Calculated properties

Formula	Space group	Case	lab value	Method	Remark	Result
CaMgCoH₅	#129	-	-	r2SCAN	-	net spin moment 0.0 μB/atom
TiMnBe	#74	-	-	r2SCAN	-	mean atomic volume 13 A^3/atom
RbBaAgC₄	#107	-	-	r2SCAN	-	density 3.53 g/cc; ΔE vs. competing phases 348 meV atom⁻¹; energy of cohesion 4.95 eV/atom
ZnCrF₆	#148	element: Zn	-	r²SCAN+U	-	average binding energy of the Zn atoms 7.01 eV/atom; V_avg for 100% Zn extraction 3.50 V; volume expansion on Zn insertion, relative to the empty host 3.9 %; E_hull of the fully Zn-depleted phase (that phase excluded from the hull) -52 meV atom⁻¹
Sc₃Cr₂Si₃	#63	double counting: fixed, kelvin: 600	-	PBEsol+DMFT at 600 K with a fixed double counting, paramagnetic	-	DMFT gap in the paramagnetic phase 0.0 eV; largest dynamically screened local magnetic moment along a single axis in the paramagnetic phase (DMFT) 2.6 Bohr magnetons; maximum DMFT instantaneous local moment √⟨m_z²⟩ 3.14 Bohr magnetons
BaLaCuGaO₅	#9	-	-	r2SCAN	-	theoretical energy band gap 0.6 eV
Mg₃Rh	#12	-	Mg3Rh (P63cm): volume 18.62 Å³/atom (diffraction)	r2SCAN	-	mean atomic volume 18 A^3/atom
La₂Ge₂Te	#139	-	-	PBE	-	formation energy from the elements -0.9 eV/atom
CoAlO₃	#155	-	-	r2SCAN	-	net spin moment 0.0 μB/atom
stannite-type Cu₂MgSnSe₄	-	-	density 5.197 g/cm³ (tetragonal, X-ray density)	r2SCAN	-	density 5.07 g/cc; ΔE vs. competing phases 18 meV atom⁻¹; energy of cohesion 3.47 eV/atom
K₃NbO₂(O₂)₂	#42	-	-	r²SCAN+rVV10	-	net spin moment 0.0 μB/atom
Ag₂SnTe₂	#166	-	-	HSEsol	-	formation energy from the elements -0.2 eV/atom
Li₂RhGa	#216	-	-	r2SCAN	-	formation energy from the elements -0.5 eV/atom
CoPt₃O₆	#65	-	-	r2SCAN	-	net spin moment 0.0 μB/atom
TbScS3	R32	-	-	r2SCAN	4f moments left out	net spin moment 0.0 μB/atom
CsC₃N₃Se₃	#15	-	-	r²SCAN+rVV10	-	density 3.29 g/cc; ΔE vs. competing phases 399 meV atom⁻¹; energy of cohesion 4.52 eV/atom
Cs2AgCl4	I4/mmm	-	-	HSE06	-	theoretical energy band gap 0.0 eV
LiTiPtGa	#216	-	-	r2SCAN	-	density 9.37 g/cc; ΔE vs. competing phases -130 meV atom⁻¹; energy of cohesion 4.56 eV/atom
KGaO₂	#46	-	-	HSE06	-	theoretical energy band gap 4.7 eV
LaGdPb	P63/mmc	-	-	r2SCAN	-	net spin moment 3.0 μB/atom
AuUO₄	#14	-	-	r2SCAN	-	net spin moment 0.0 μB/atom
Ba₇Al₄Ge₉	#42	-	-	r2SCAN	-	mean atomic volume 29 A^3/atom
NaAcSe₂	#164	-	-	HSE06	-	theoretical energy band gap 3.1 eV
ilmenite-type TlSbO₃	-	-	-	G0W0 from r²SCAN (with r²SCAN's spin-orbit coupling added)	-	smallest direct bandgap in single-shot GW (G₀W₀) with spin–orbit effects 4.38 eV; theoretical energy of the minimum direct gap above E_g in G₀W₀ with SO coupling 0.29 eV